Computed values

## SnSi15 (Pmm2)
r2SCAN meta-GGA results
lattice constant a: 3.897 Å
lattice constant b: 7.803 Å
lattice constant c: 11.02 Å

## SnZrS3 (Pnma)
r2SCAN meta-GGA results
lattice constant a: 9.458 Å
lattice constant b: 3.742 Å
lattice constant c: 14.09 Å
density: 4.078 g/cm³
mean distance to the nearest neighbour: 2.568 Å
mean distance from Zr to its 6 nearest neighbours: 2.575 Å
experiment: a = 9.188, b = 3.717, c = 13.839 Å (diffraction, on the paper's own axes), density 4.302 g/cm³ (orthorhombic, calculated from X-ray cell)

## Nb3WO6 (P1)
r2SCAN meta-GGA results
lattice constant a: 4.856 Å
lattice constant b: 4.856 Å
lattice constant c: 6.198 Å

## Fe8CoNi (P3m1), Al substituting for Fe (site 5 of 8), 12.5% Al
GGA-PBEsol results
remark: doubtful
lattice constant a: 2.477 Å
lattice constant c: 19.53 Å
mean distance from the doped site to its 12 nearest neighbours: 2.489 Å
change in volume per atom: 4.308 %

## Y2Sc2In2O (I4/mmm)
r2SCAN meta-GGA results
lattice constant a: 4.436 Å
lattice constant c: 15.99 Å
density: 5.420 g/cm³
mean distance to the nearest neighbour: 2.579 Å
mean distance from Y to its nearest neighbour: 2.622 Å

## Ba2PdO3 (Immm)
r2SCAN meta-GGA results
lattice constant a: 3.844 Å
lattice constant b: 4.104 Å
lattice constant c: 13.31 Å
density: 6.784 g/cm³
mean distance to the nearest neighbour: 2.257 Å
mean distance from Ba to its 7 nearest neighbours: 2.768 Å
experiment: a = 3.836, b = 4.08, c = 13.335 Å (diffraction, on the paper's own axes)

## SrCa2Zn2 (C2/m), Ba substitutional on Sr, on 1 of 5 sublattice sites
r2SCAN meta-GGA results
lattice constant a: 4.438 Å
lattice constant b: 16.63 Å
lattice constant c: 4.354 Å
mean distance from the doped site to its 2 nearest neighbours: 3.505 Å
change in volume per atom: 0.958 %

## Rb2ZrF6 (P-3m1), S substitutional on F, on 1 of 18 sublattice sites
HSE06 hybrid DFT results
lattice constant a: 6.418 Å
lattice constant c: 5.100 Å
mean distance from the doped site to its nearest neighbour: 2.609 Å
change in volume per atom: 9.294 %

## 2H-GaS, Ru substitutional on Ga, on 1 of 16 sublattice sites
r2SCAN+D3(BJ) results
lattice constant a: 3.585 Å
lattice constant c: 15.27 Å
mean distance from the doped site to its 4 nearest neighbours: 2.298 Å
change in volume per atom: -0.863 %

## MgTi2O4 (Fd-3m), Mn substitutional on Ti, 25% Mn doping
r2SCAN meta-GGA results
lattice constant a: 8.522 Å
mean distance from the doped site to its 6 nearest neighbours: 2.138 Å
change in volume per atom: 1.323 %

## In6GaP7 (R3), Se substitutional on P (site 3 of 3), on 1 of 14 sublattice sites
r2SCAN meta-GGA results
lattice constant a: 11.00 Å
lattice constant c: 10.18 Å
mean distance from the doped site to its 4 nearest neighbours: 2.696 Å
change in volume per atom: 2.026 %

## Au5AgZn4 (P4/mmm)
r2SCAN meta-GGA results
lattice constant a: 3.061 Å
lattice constant c: 17.05 Å

## Sr5O4 (I4/m), Ca substituting for Sr (5-fold site), 1 in 20
r2SCAN meta-GGA results
lattice constant a: 8.300 Å
lattice constant c: 5.214 Å
mean distance from the doped site to its 5 nearest neighbours: 2.510 Å
change in volume per atom: -1.027 %

## δ′-NbN (P6_3/mmc), Zn substitutional on Nb, on 1 of 18 sublattice sites
r2SCAN meta-GGA results
lattice constant a: 2.973 Å
lattice constant c: 5.554 Å
mean distance from the doped site to its 6 nearest neighbours: 2.251 Å
change in volume per atom: -0.224 %

## Ge7S3SeTe3 (P1), Cu substitutional on Ge (next to 1 S and 2 Se), on 1 of 14 sublattice sites
GGA-PBEsol results
lattice constant a: 3.894 Å
lattice constant b: 4.188 Å
lattice constant c: 19.86 Å
mean distance from the doped site to its 3 nearest neighbours: 2.316 Å
change in volume per atom: -0.804 %

## Cr3C2 (Cmcm), Mn substitutional on Cr (site 1 of 2), on 1 of 18 sublattice sites
r2SCAN meta-GGA results
lattice constant a: 2.805 Å
lattice constant b: 9.169 Å
lattice constant c: 6.833 Å
mean distance from the doped site to its 4 nearest neighbours: 1.911 Å
change in volume per atom: -0.296 %